MgSc3Ru2 (space group P4/mmm), (110) face, film thickness 4.5 Å by HISS -> calculated VBM–CBM gap 0.00 eV
Co3NiS8 (space group C2/m) by PBEsol+DMFT -> calculated VBM–CBM gap 0.00 eV
NbNi8 (space group I4/mmm), (100) face, film thickness 15.0 Å by HSE06 -> calculated VBM–CBM gap 0.00 eV
VB (space group Pnma), (001) face, film thickness 6.4 Å by HSE06 -> calculated VBM–CBM gap 0.00 eV [expt.: bulk VB (Cmcm): band gap 0 eV (metallic, no gap)]
ZrIrCoZn (space group F-43m), (110) face, film thickness 4.3 Å by HSE06 -> calculated VBM–CBM gap 0.00 eV
Pd3Cu2In (space group Cmmm), (010) face, film thickness 18.5 Å by r2SCAN -> calculated VBM–CBM gap 0.00 eV
Ag2CdGeSeTe3 (space group Ama2) by HSE06 -> calculated VBM–CBM gap 0.46 eV
Hf2Ga2Al (space group Fdd2), (100) face, film thickness 11.6 Å by PBEsol -> calculated VBM–CBM gap 0.00 eV
CaCuAl (space group I4/mmm), (100) face, film thickness 8.6 Å by optB88-vdW -> calculated VBM–CBM gap 0.00 eV
Hf3Ti5Zn2 (space group Amm2) by r2SCAN -> calculated VBM–CBM gap 0.00 eV
Sr2MnReSi2 (space group P-4m2) by HISS -> calculated VBM–CBM gap 0.00 eV
epsilon-InSe, two-dimensional crystal, 3-layer stack by rev-vdW-DF2 -> calculated VBM–CBM gap 0.63 eV [expt.: InSe (P-6m2): optical gap 2.84 eV (film, 1 layer, 300 K, photoluminescence)]
SrAuZn2Sn (space group I4mm), (100) face, film thickness 4.4 Å by r2SCAN+SOC -> calculated VBM–CBM gap 0.00 eV
ZrTiO4 (space group P2/c) by PBEsol+U -> calculated VBM–CBM gap 3.31 eV [expt.: ZrTiO4 (alloy, Pbcn): band gap 3.65 eV (diffuse reflectance at room temperature)]
La2SnI2 (space group P-3m1), two-dimensional crystal, 2-layer stack by HSEsol -> calculated VBM–CBM gap 0.49 eV
CsSnBiI4Br2 (space group Cc) by r2SCAN50 -> calculated VBM–CBM gap 5.19 eV
KNa2YCl6 (space group R3) by PBEsol -> calculated VBM–CBM gap 5.35 eV
ZrVSnSe6 (space group Cm), two-dimensional crystal, 2-layer stack by HSE06+D3(BJ) -> calculated VBM–CBM gap 0.00 eV
MgIrGe (space group P4/nmm), (100) face, film thickness 8.2 Å by BLYP -> calculated VBM–CBM gap 0.00 eV
CaZn2Al2 (space group P4/nmm), (110) face, film thickness 6.2 Å by r2SCAN -> calculated VBM–CBM gap 0.00 eV
TaIrNi4 (space group F-43m) by HSE06 -> calculated VBM–CBM gap 0.00 eV
CsAcTe2 (space group R-3m), (11-20) face, film thickness 4.8 Å by HSE06 -> calculated VBM–CBM gap 3.05 eV
La3N2S (space group P-3m1), (11-20) face, film thickness 7.6 Å by r2SCAN+SOC -> calculated VBM–CBM gap 0.00 eV
ZrTe2 (space group C2/m), (010) surface, 5.8 Å film by r2SCAN -> calculated VBM–CBM gap 0.00 eV
Ti2Pt3Cu3 (space group R32), (10-10) surface, 8.1 Å film by HSE12s -> calculated VBM–CBM gap 0.00 eV
CmAs (space group Fm-3m), (001) face, film thickness 11.6 Å by HISS -> calculated VBM–CBM gap 0.00 eV
GeSi8C (space group R3m), (11-20) surface, 5.6 Å film by HSE06 -> calculated VBM–CBM gap 0.00 eV
ScPd (space group Cmcm) by r2SCAN -> calculated VBM–CBM gap 0.00 eV [expt.: ScPd (CsCl type, Pm-3m): band gap 0 eV (a metal, no gap)]
SrMoO4 (space group Cmcm), (100) face, film thickness 7.6 Å by HSE06 -> calculated VBM–CBM gap 5.80 eV
ZrTaSnTe6 (space group P1) by HISS -> calculated VBM–CBM gap 0.00 eV
TaAsTe (space group Immm), (001) face, film thickness 12.9 Å by r2SCAN+SOC -> calculated VBM–CBM gap 0.00 eV
Ni2ZnSn2Pb2 (space group Cm) by HSE06 -> calculated VBM–CBM gap 0.00 eV